Calculated properties

Pb3CdTe4 (Imma), -2.4% biaxial strain in the (100) plane, other dimensions held | LDA | strain energy: 17.30 meV/atom | ⟨σ∥⟩ (tension positive): -4.049 GPa
Ge3Si3N8 (R-3m, No. 166) | PET-OMat-S (machine-learned potential) (remark: without LO-TO splitting) | top zone-centre optical mode: 853 1/cm
RuWMo2 (Fm-3m, No. 225), in the NbWMo2 lattice | GGA-PBE | density of electronic states g(E) within roughly 0.2 eV on either side of the Fermi level: 1.434 states/eV per atom | average Fermi velocity: 3.303 10⁵ m/s | Hill-averaged shear modulus GH: 70.57 GPa | E_VRH: 190.9 GPa | single-crystal elastic constant C11: 290.6 GPa | single-crystal elastic constant C12: 177.6 GPa
HgIn (R-3m, No. 166), -1.5% (0001) biaxial strain | rSCAN | density of electronic states g(E) within roughly 0.2 eV on either side of the Fermi level: 0.427 states/eV per atom | average Fermi velocity: 12.50 10⁵ m/s
Sr2GaTaO6 (I4/m) | SCAN | calculated Eg (direct): 4.578 eV
PdIn (Pm-3m, No. 221) | GGA-PBEsol | unit-cell parameter a: 3.249 angstrom | density ρ: 10.71 g/cc | mean nearest-neighbor separation: 2.814 angstrom | shortest In–neighbor distance in the first coordination shell: 2.814 angstrom | longest In bond length in the first coordination shell: 2.814 angstrom [lab value: a = 3.25 Å (B2)]
TiGe2N4 (R3m, No. 160) | GGA-PBEsol | calculated energy band gap: 1.32 eV
Hf2TaNi2Si3 (Cm, No. 8) | SevenNet-0 (machine-learned potential) | Hill-averaged shear modulus GH: 48.94 GPa | E_VRH: 135.2 GPa | Hill-averaged Poisson ratio: 0.381 | longitudinal sound speed in the polycrystalline material: 4.952 km/s | shear sound speed (polycrystalline): 2.172 km/s | Debye temperature from elastic constants: 297.4 K
Mo4HgPb (C2/m) | vdW-DF-C09 | ΔHf: 0.36 eV atom⁻¹
Fe3PtCo4 (P4/mmm) | EAM (force field) | Hill-averaged shear modulus GH: 76.70 GPa | E_VRH: 205.7 GPa | single-crystal elastic constant C11: 261.3 GPa | single-crystal elastic constant C12: 193.8 GPa | single-crystal elastic constant C13: 194.2 GPa | single-crystal elastic constant C33: 255.5 GPa
BaHfO2 (R3m, No. 160) | SevenNet-0 (machine-learned potential) | softest optical mode frequency at q = 0 (negative if unstable): 49.23 1/cm
MgS (P6_3mc, No. 186) | B3LYP | calculated Eg (direct): 5.013 eV
CdZnCl4, 2D slab | r²SCAN+D3(BJ) | conduction band minimum below the vacuum level: 3.20 eV
LaScSb2O6 (R3m, No. 160) | LDA | ΔHf: -2.44 eV atom⁻¹
zinc-blende CdS (F-43m) | GGA-PBE | average volume per atom: 26.1 Å3/atom [lab value: volume = 24.81 Å³/atom (diffraction)]
KNaSbNbO6 (Pmmm, No. 47) | SevenNet-l3i5 (machine-learned potential) (remark: without LO-TO splitting) | top zone-centre optical mode: 830 1/cm